Calculated properties

orthorhombic lead palladium oxide PbPdO2 [Imma] was studied in PBE, where its lattice parameter a equals 5.514 angstrom, its b-axis lattice constant equals 9.588 angstrom, its c equals 4.772 angstrom, its crystallographic density D_x equals 9.101 g/cm³ and its avg. NN distance r_NN equals 2.138 angstrom. In experiments on it, a = 5.463, b = 9.46, c = 4.66 Å (diffraction, on the paper's own axes).

rhombohedral ordered AlP0.5Sb0.5 [R3m] (-1.6% (11-20) biaxial strain) was studied in PBEsol, where its lattice parameter a equals 4.068 angstrom, its c equals 19.92 angstrom, its crystallographic density D_x equals 3.559 g/cm³, its avg. NN distance r_NN equals 2.426 angstrom, its distance from aluminum to the closest atom in its first coordination shell equals 2.350 angstrom and its first-shell Al bond distance (max.) equals 2.629 angstrom.

Mg2AgLi [Fm-3m] (at 8 GPa) was studied in PBEsol, where its lattice parameter a equals 6.335 angstrom, its crystallographic density D_x equals 4.269 g/cm³, its avg. NN distance r_NN equals 2.743 angstrom and its average distance from the Li site to its 8 nearest neighbors equals 2.743 angstrom.

Within PBEsol, orthorhombic hafnium titanium nitride HfTiN [Cmmm] (uniaxially strained by +1.2% along [010]) is found to have a lattice parameter a of 6.941 angstrom, a b-axis lattice constant of 7.562 angstrom, a c of 3.110 angstrom, a crystallographic density D_x of 9.779 g/cm³, an avg. NN distance r_NN of 2.123 angstrom and a distance from titanium to the closest atom in its first coordination shell of 2.079 angstrom.

hexagonal gold indium telluride AuInTe2 [P-6m2] (at 2 GPa) was studied in LDA, where its lattice parameter a equals 4.577 angstrom, its c equals 20.47 angstrom, its crystallographic density D_x equals 7.606 g/cm³, its avg. NN distance r_NN equals 2.728 angstrom, its distance from gold to the closest atom in its first coordination shell equals 2.642 angstrom and its ΔV/V equals -5.338 %.

trigonal hafnium vanadium titanium oxide HfVTiO6 [P3m1] (at 10 GPa) was studied in LDA, where its lattice parameter a equals 3.384 angstrom, its c equals 8.105 angstrom, its crystallographic density D_x equals 7.709 g/cm³, its avg. NN distance r_NN equals 2.000 angstrom, its distance from vanadium to the closest atom in its first coordination shell equals 1.912 angstrom and its first-shell V bond distance (max.) equals 2.036 angstrom.

rhombohedral Fe6TeSe5 [R3] (at 4 GPa) was studied in PBE, where its lattice parameter a equals 6.265 angstrom, its c equals 17.70 angstrom, its crystallographic density D_x equals 7.100 g/cm³, its avg. NN distance r_NN equals 2.447 angstrom, its distance from tellurium to the closest atom in its first coordination shell equals 2.797 angstrom and its first-shell Te bond distance (max.) equals 2.797 angstrom.

zincblende ZnS (uniaxially strained by -0.75% along [111]) was studied in PBEsol, where its lattice parameter a equals 5.352 angstrom, its crystallographic density D_x equals 4.222 g/cm³, its avg. NN distance r_NN equals 2.314 angstrom, its distance from zinc to the closest atom in its first coordination shell equals 2.314 angstrom, its first-shell Zn bond distance (max.) equals 2.319 angstrom and its mean lateral strain ε_lat equals 0.185 %. In experiments on unstrained ZnS (sphalerite, F-43m), a = 5.409 Å (298 K). In experiments on unstrained ZnS (β, F-43m), the density is 4.09 g/cm³ (300 K).